We ran PBE+D3(BJ) on BiSb₅Te₆ (#156) ((0001)-plane biaxial strain: +0.8%) and found that its lattice parameter along the a axis is 4.352 Å, its lattice parameter c is 23.23 Å, its mass density is 6.901 g/cm³, its mean NN distance is 3.040 Å, its smallest first-neighbour distance of tellurium is 3.019 Å and its maximum distance from Te to its first-shell neighbors is 3.401 Å.
When unstrained GeO2 (P42/mnm) is measured, a = 4.396 Å (298 K, X-ray powder diffraction). When unstrained GeO2 (tetragonal, P42/mnm) is measured, the density is 6.229 g/cm³. We ran DFT (PBEsol) on rutile GeO₂ (#136) (under uniaxial strain of -1.5% in the [001] direction) and found that its lattice parameter along the a axis is 4.450 Å, its lattice parameter c is 2.844 Å, its mass density is 6.170 g/cm³, its mean NN distance is 1.873 Å, its smallest first-neighbour distance of oxygen is 1.873 Å and its maximum distance from O to its first-shell neighbors is 1.928 Å.
When MoSSe (P-6m2) (+3% biaxial strain in the (0001) plane) is calculated with PBE+D3(BJ), the lattice parameter along the a axis is 3.307 Å, the lattice parameter c is 12.27 Å, the mass density is 5.917 g/cm³, the mean NN distance is 2.486 Å, the smallest first-neighbour distance of selenium is 2.533 Å and the maximum distance from Se to its first-shell neighbors is 2.533 Å.
When HfZr₃O₈ (#38) is calculated with DFT (PBEsol), the lattice parameter along the a axis is 3.575 Å, the lattice constant b is 7.148 Å, the lattice parameter c is 10.33 Å, the mass density is 7.298 g/cm³ and the mean NN distance is 2.066 Å.